DFT results

Calculations on UAs2 (space group P4/nmm) with rVV10 yield a volume of 22.4 A^3/atom. Experimentally, it has a volume of 21.15 Å³/atom (diffraction).
With HSE06+D3, we obtain for CuHo2BaO5 (space group Pnma) a volume of 13.0 A^3/atom. In experiments on it, the volume is 13.67 Å³/atom (diffraction).
With r²SCAN+D4, we obtain for SbAs (space group R3m) a volume of 25.9 A^3/atom. In the lab, SbAs (R-3m) shows a volume of 25.35 Å³/atom (diffraction).
With rVV10, we obtain for Rh2S3 (space group Pbcn) a volume of 16.5 A^3/atom. When Rh2S3 (Pbcn) is measured, the volume is 15.54 Å³/atom (diffraction).
Calculations on C15 Cr2Zr with optB86b-vdW yield a volume of 14.8 A^3/atom. In experiments on it, the volume is 15.65 Å³/atom (diffraction).
With revPBE+D3, we obtain for beta-tungsten oxide (W10O29) (remark: D3 may have made this false) a volume of 14.3 A^3/atom. Experimentally, W10O29 (P2/m) has a volume of 13.67 Å³/atom (diffraction).
With RPBE, we obtain for Ca2N (space group R-3m) a volume of 25.0 A^3/atom. In experiments on Ca2N (R-3m), the volume is 24.02 Å³/atom (298 K, diffraction).
Calculations on tetragonal TlSe (space group I4/mcm) with optB86b-vdW yield a volume of 28.5 A^3/atom. Experiment gives TlSe (I4/mcm) a volume of 28.02 Å³/atom (diffraction).
With PBE0, we obtain for tetragonal Mo5Si3 a volume of 14.0 A^3/atom. Experiment gives it a volume of 14.17 Å³/atom (diffraction).
With revPBE, we obtain for orthorhombic NbAgO3 (space group Pbcm) a volume of 13.0 A^3/atom. Experiment gives NbAgO3 (Pbcm) a volume of 12.15 Å³/atom (292 K, diffraction).
With DFT-PBEsol, we obtain for ErAu2 (space group I4/mmm) a volume of 19.7 A^3/atom. In the lab, it shows a volume of 19.94 Å³/atom (diffraction).
Calculations on cubic Laves phase LaAl2 (space group Fd-3m) with DFT (LDA) yield a volume of 21.3 A^3/atom.
With vdW-DF3-opt2, we obtain for hexagonal TaSi2 a volume of 14.5 A^3/atom. As measured, it has a volume of 14.47 Å³/atom (diffraction).
Calculations on Hg2SO4 (space group P2/c) with PET-OMATPES (a learned potential that was trained on r²SCAN), at its own relaxed structure and not DFT's yield a volume of 16.8 A^3/atom. Experiment gives it a volume of 16.61 Å³/atom (diffraction).
Calculations on corundum-type Nb2Co4O9 with DFT-PBE yield a volume of 10.8 A^3/atom. In experiments on Nb2Co4O9 (P-3c1), the volume is 10.96 Å³/atom (diffraction).
With MS2, we obtain for sulvanite Cu3VS4 (space group P-43m) a volume of 19.3 A^3/atom. In the lab, it shows a volume of 19.59 Å³/atom (diffraction).
With MS2, we obtain for hexagonal ReB2 (space group P63/mmc) a volume of 9.0 A^3/atom. Measurements on it find a volume of 9.08 Å³/atom (diffraction).
Calculations on scheelite-type MoSrO4 with vdW-DF2 yield a volume of 15.7 A^3/atom. Experiment gives it a volume of 14.55 Å³/atom (diffraction).
With DFT (r2SCAN), we obtain for spinel ZnFe2O4 (space group Fd-3m) a volume of 10.7 A^3/atom. Experimentally, it has a volume of 10.74 Å³/atom (diffraction).
With r²SCANh, we obtain for C15 NbCr2 (space group Fd-3m) a volume of 13.6 A^3/atom. Experiment gives NbCr2 (Fd-3m) a volume of 14.13 Å³/atom (diffraction).
With MS2, we obtain for α-V2O5 (space group Pmmn) a volume of 12.8 A^3/atom. In experiments on it, the volume is 12.91 Å³/atom (diffraction).
Calculations on CsCl-type PdLu (space group Pm-3m) with DFT-PBEsol yield a volume of 19.6 A^3/atom. As measured, it has a volume of 19.91 Å³/atom (diffraction).
Calculations on Au3Ho (space group Pmmn) with PBE+D3 yield a volume of 19.1 A^3/atom. As measured, Au3Ho (Pmmn) has a volume of 19.13 Å³/atom (diffraction).
With vdW-DF3-opt2, we obtain for beta-NaBH4 (space group P42/nmc) a volume of 8.8 A^3/atom.
With hybrid DFT (HSE06), we obtain for Cr2SiO4 (space group Fddd) a volume of 11.1 A^3/atom. In the lab, it shows a volume of 10.89 Å³/atom (diffraction).
Calculations on SnF4 (space group I4/mmm) with HSEsol yield a volume of 13.2 A^3/atom. Measurements on it find a volume of 13.01 Å³/atom (diffraction).
With OFR2, we obtain for Ga2Ru (space group Fddd) a volume of 13.9 A^3/atom.
With HSEsol, we obtain for Ru2CeSi2 (space group I4/mmm) a volume of 16.9 A^3/atom. When it is measured, the volume is 17.15 Å³/atom (diffraction).
Calculations on Sn2Ta2O7 (space group Fd-3m) with hybrid DFT (HSE06) yield a volume of 13.6 A^3/atom. Experimentally, it has a volume of 13.04 Å³/atom (diffraction).
With HSEsol, we obtain for beta-AlK3F6 (space group I4/m) a volume of 14.9 A^3/atom.
Calculations on tephroite (Mn2SiO4) with r²SCAN+U, at 300 K with vibrations yield a volume of 11.8 A^3/atom. In the lab, it shows a volume of 11.61 Å³/atom (diffraction).
Calculations on Y5Si3 (space group P63/mcm) with LAK yield a volume of 25.2 A^3/atom.